DFT results

Task: estimate the the RPA on the volume (on r2SCAN's orbitals) result for monoclinic lithium hexahydroxostannate (Li2Sn(OH)6) [No. 14].
Answer: RPA equilibrium volume 8.48 Å3/atom

Task: estimate the the RPA on the volume (on r2SCAN's orbitals) result for ZrB [R-3m].
Answer: RPA equilibrium volume 13.71 Å3/atom

Q: What does the RPA on the volume (on r2SCAN's orbitals) give for Y3GaO6 [Cmc21]?
A: The RPA equilibrium volume is 13.15 Å3/atom.

Q: What does the RPA on the volume (on r2SCAN's orbitals) give for monoclinic Ag3P11 [No. 8]?
A: The RPA equilibrium volume is 20.35 Å3/atom.
In experiments on Ag3P11 (Cm), the volume is 20.31 Å³/atom (diffraction).

Task: estimate the the RPA on the volume (on r2SCAN's orbitals) result for monoclinic Th2C2Se [No. 15].
Answer: RPA equilibrium volume 19.79 Å3/atom